Calculated properties

Within GGA-PBEsol, a neutral vacancy on the vanadium sublattice in Cr5 V3 (No. 229) (32-atom supercell) is found to have a DOS within ~0.4 eV of E$_{F}$ of 0.888 states/eV per atom.
Within r²SCAN, W substituting for V in Cd2InVAs4 (I-4) (1 in 4) is found to have a DOS within ~0.4 eV of E$_{F}$ of 0.250 states/eV per atom.
Within MGGAC, Al1 Co2 Fe1 (No. 225) is found to have a DOS within ~0.4 eV of E$_{F}$ of 0.335 states/eV per atom, a spin polarization around the Fermi energy of 6.87 % and a maximum atom-resolved spin moment of 2.954 Bohr magnetons. In the lab, CoFe0.5Al0.5 (Pm-3m) shows an ordered moment of 2.68 μB (film, 10 nm, for Fe, 300 K, XMCD sum rules).
Within rSCAN, Ga5 Rh1 Sc1 (No. 123) is found to have a DOS within ~0.4 eV of E$_{F}$ of 0.282 states/eV per atom.
Within r²SCAN, Pt-site Ag in Ni9 Pd2 Pt1 (No. 123) (sublattice concentration 1/4) is found to have a DOS within ~0.4 eV of E$_{F}$ of 1.102 states/eV per atom, a spin polarization around the Fermi energy of -73.61 %, a total spin moment m$_{s}$ of the cell of 32.03 Bohr magnetons and a maximum atom-resolved spin moment of 0.871 Bohr magnetons.
Within DFT-LDA, a neutral vacancy on the C sublattice (site 1 of 5) in C5 Mo2 Si2 Ti1 (No. 156) (40-atom supercell) is found to have a DOS within ~0.4 eV of E$_{F}$ of 0.523 states/eV per atom.
Co-site Au in Al5 Co2 Hf1 (No. 139) (sublattice concentration 1/8) was studied in DFT-LDA, where its DOS within ~0.4 eV of E$_{F}$ equals 0.427 states/eV per atom.
Within GGA-PBEsol, Al6 Mo1 Zr1 (No. 123) is found to have a DOS within ~0.4 eV of E$_{F}$ of 0.406 states/eV per atom.
Within HSE, NbMo2RuN4 (P3m1) is found to have a DOS within ~0.4 eV of E$_{F}$ of 0.355 states/eV per atom.
Within r²SCAN, Sn-site Ga (site 2 of 3) in Cu3 La2 Pd1 Sn4 (No. 21) (sublattice concentration 1/12) is found to have a DOS within ~0.4 eV of E$_{F}$ of 0.425 states/eV per atom.
Within HSE, a neutral vacancy on the Al sublattice in Al1 N2 Ti3 (No. 194) (48-atom supercell) is found to have a DOS within ~0.4 eV of E$_{F}$ of 0.412 states/eV per atom.
C2 Cr4 Ge1 In1 (No. 187) was studied in DFT-LDA, where its DOS within ~0.4 eV of E$_{F}$ equals 0.992 states/eV per atom.
Within r2SCAN+SOC, Ti-site Nb in B2 Ir5 Mg2 Ti1 (No. 127) (sublattice concentration 1/4) is found to have a DOS within ~0.4 eV of E$_{F}$ of 0.190 states/eV per atom.
In substituting for Mg in Ca4MgAg (P4/mmm) (25% In) was studied in optB88-vdW, where its DOS within ~0.4 eV of E$_{F}$ equals 0.868 states/eV per atom.
Ca-site Hf (next to 3 Ca, 1 Mg and 12 Pd) in Ca3 Mg1 Pd8 (No. 160) (sublattice concentration 1/12) was studied in HSE, where its DOS within ~0.4 eV of E$_{F}$ equals 0.413 states/eV per atom.
Ga-site Si (next to 6 Co and 2 Fe) in Co5 Fe1 Ga6 (No. 12) (sublattice concentration 1/12) was studied in HISS, where its DOS within ~0.4 eV of E$_{F}$ equals 0.154 states/eV per atom.